At the HSE06 level, Rh<sub>4</sub>CuAl<sub>5</sub> (P-6m2) shows a wavenumber of the lowest-lying optical phonon at the Brillouin zone centre (negative if imaginary) of 54.82 1/cm.
At the r2SCAN level, ordered Sn<sub>0.25</sub>Ge<sub>0.75</sub>Te (P3m1) (remark: doubtful: it includes the strain energy of another functional's geometry) shows an E<sub>f</sub> of 0.0 eV per atom.
At the r2SCAN level, rhombohedral KNbO<sub>3</sub> (uniaxial [11-20] strain of +4.5%) shows a mean atomic volume of 13 Å³ per atom. Experiment gives unstrained KNbO3 (P4mm) a volume of 12.98 Å³/atom (diffraction).
At the r2SCAN level, Sc<sub>2</sub>ZrAlC (P4/mmm) shows a mean atomic volume of 18 Å³ per atom.
According to r2SCAN, CsRbMg3SiAs4 (P2) (+1.5% shear strain between [010] and [100]) (remark: without LO-TO splitting) has a highest Γ-point phonon frequency of 379 1/cm.
According to HSE06, Hf<sub>2</sub>Pd<sub>3</sub>Ag (P4mm) (uniaxially strained by +1% along [001], zero transverse strain) has a calculated E<sub>g</sub> of 0.0 eV.
According to PBEsol, Ba<sub>2</sub>Sr<sub>2</sub>Mg<sub>4</sub>Si<sub>3</sub>Ge (I4mm) has a longitudinal wave speed c<sub>L</sub> in a polycrystal of 4.608 km/s, a v<sub>t</sub> (polycrystal) of 2.772 km/s and a Debye temperature from elastic wave velocities of 306.4 K.
At the MS-B86bl level, SnPb2CGe2 (I-4m2) shows a DOS near E<sub>F</sub> (about ±0.2 eV) of 0.277 states/eV per atom.
At the r2SCAN+D3(BJ)-ATM level, Ba<sub>2</sub>ScNaO<sub>4</sub> (P4/mmm) (remark: without LO-TO splitting) shows a highest Γ-point phonon frequency of 540 1/cm.
At the LDA level, Cs<sub>2</sub>GeCl<sub>4</sub>Br<sub>2</sub> (I4/mmm) shows an E<sub>f</sub> of -1.6 eV per atom.
According to PBEsol, Zn<sub>3</sub>NF<sub>3</sub> (Pm-3m) has a wavenumber of the lowest-lying optical phonon at the Brillouin zone centre (negative if imaginary) of 106.2 1/cm, an average ε<sub>∞</sub> of 4.171, a direction-averaged lattice contribution to the thermal conductivity at 300 K of 5.145 W/(m·K), a κ<sub>l</sub>,avg (300 K, no isotope scattering) of 5.178 W/(m·K), a zero-frequency electronic refractive index (directional average) of 2.042 and a birefringence Δn (n<sub>e</sub> − n<sub>o</sub>) of 0.000.
According to PBEsol, ZnSc<sub>2</sub>GeN<sub>4</sub> (I-4) has a c<sub>33</sub> of 190.9 GPa, a c<sub>44</sub> of 83.81 GPa, a ν (Hill average) of 0.351, a longitudinal wave speed c<sub>L</sub> in a polycrystal of 7.030 km/s, a v<sub>t</sub> (polycrystal) of 3.368 km/s and a Debye temperature from elastic wave velocities of 483.1 K.
According to r2SCAN, Ti5HfCN5 (P3m1) has an E<sub>f</sub> of -1.8 eV per atom.
At the LDA level, CaZrO<sub>3</sub> (R-3c) (remark: doubtful: it includes the strain energy of another functional's geometry) shows an E<sub>f</sub> of -3.7 eV per atom. As measured, CaZrO3 (Pnma) has a formation enthalpy of -1776 kJ/mol (powder, 298.15 K, hydrofluoric acid solution calorimetry).
At the SCAN+rVV10 level, ZnGa2Se3S (Cm) shows a calculated E<sub>g</sub> of 1.5 eV.
At the PBEsol level, MgZrCo (Cmcm) (under 6 GPa pressure) shows a mean atomic volume of 17 Å³ per atom.
At the AM05 level, TiTaW<sub>2</sub>Mo<sub>4</sub> (P4/mmm) shows a mean atomic volume of 15 Å³ per atom.
At the r2SCAN level, PbCrF<sub>6</sub> (R-3) (with the lattice vectors of PbMoF<sub>6</sub>) (remark: doubtful: it relaxed to a cell whose proportions differ from the given one's by over 8%) shows a largest on-site spin moment of 1.731 μ_B.
According to r2SCAN, SrAl<sub>2</sub>C<sub>2</sub> (P-3m1) (remark: without LO-TO splitting) has a highest Γ-point phonon frequency of 581 1/cm.
According to PET-OMAD-S (machine-learned potential), V<sub>4</sub>ZnGeC<sub>2</sub> (P-6m2) has a wavenumber of the lowest-lying optical phonon at the Brillouin zone centre (negative if imaginary) of 98.84 1/cm.
At the PBEsol level, ordered CdSe<sub>0.5</sub>Te<sub>0.5</sub> (P3m1) (remark: without LO-TO splitting) shows a highest Γ-point phonon frequency of 190 1/cm.
According to WC, La2SSeH2 (P-3m1) has a calculated direct gap E<sub>g</sub>,dir of 2.042 eV.
At the PBEsol level, Zr<sub>2</sub>PdAl<sub>3</sub> (R-3m) (uniaxial [1-100] strain of -1.5%) shows a wavenumber of the lowest-lying optical phonon at the Brillouin zone centre (negative if imaginary) of 117.9 1/cm.
According to r2SCAN, Cu<sub>7</sub>Ge (Fm-3m) (+1.5% [110]/[001] shear strain) has an electrical resistivity at 300 K of 6 μΩ cm.